crystal; space group; case; method; remark; result; measured
MoV; #35; -; PBEsol; -; "mean density of states in a window of roughly ±0.2 eV centred on EF 0.819 states/eV per atom; direction-averaged Drude plasma frequency 6.922 eV; directionally averaged resistivity–mean free path product 6.452 10⁻¹⁶ Ω m²"; -
TiSi4C5; #44; -; r2SCAN; -; "crystallographic density Dx 3.364 g/cm^3; mean nearest-neighbor separation 1.897 angstrom; cell length a 3.115 angstrom; cell length b 15.78 angstrom; c 4.423 angstrom; avg. NN distance at the Ti site (4 neighbors) 2.025 angstrom"; -
InZnRh2; #123; -; LDA; -; volume per atom 14.4 Å³/atom; -
MgZn2WN4; I-42m; -; PBEsol; -; computed band-gap energy 2.26 eV; -
CdZn7S5Se3; P3m1; -; r2SCAN+rVV10; -; me* 0.17 mₑ; -
Al7Pt; #2; -; PBEsol; -; bulk resistivity at room temperature 12.4 micro-ohm cm; -
Ga3Sc2La; #123; biaxially strained by +1.6% in the (001) plane; HSE06; -; volume per atom 21.6 Å³/atom; -
Sn3PO4F3; #146; -; EV93; -; "average ε∞ 3.402; long-wavelength refractive index n∞ averaged over polarisation directions 1.845; signed birefringence (nε − nω) -0.005"; size of the birefringence 0.027 (at 546 nm, polarizing microscope with Berek compensator)
rutile-type iridium oxide; -; biaxially strained by -3.6% in the (110) plane; r2SCAN; -; volume per atom 10.1 Å³/atom; unstrained IrO2 (P42/mnm): volume 10.68 Å³/atom (diffraction)
ordered ZnS0.5Te0.5; #160; -; mBEEF; -; computed band-gap energy 0.90 eV; ZnS0.5Te0.5 (alloy): band gap 2.36 eV
Ba3BrCl5; #38; -; r2SCAN; -; low-frequency dielectric constant 11.5; -
Bi3SbS3Te3; #6; ε_[010] = -2.4%, uniaxial; rVV10; without LO-TO splitting; maximum zone-center phonon frequency (no LO-TO splitting) 223 1/cm; -
TlScGeCl6; #149; -; r2SCAN; -; formation enthalpy -1.65 eV per atom; -
MgNiSc; #189; -; PBEsol; -; "elastic constant C33 95.98 GPa; elastic constant C44 33.05 GPa; VRH Poisson's ratio 0.410; longitudinal wave speed cL in a polycrystal 5.040 km/s; polycrystalline transverse sound velocity 1.970 km/s; Debye temperature from elastic constants 257.8 K"; -
Sn2AuInCu2; #115; -; r2SCAN; -; volume per atom 20.1 Å³/atom; -
Ni2AuCd; P4/mmm; -1% uniaxial strain along [100]; HSEsol+SOC; -; "mean density of states in a window of roughly ±0.2 eV centred on EF 0.363 states/eV per atom; mean magnitude of the group velocity on the Fermi surface 6.079 10⁵ m/s"; -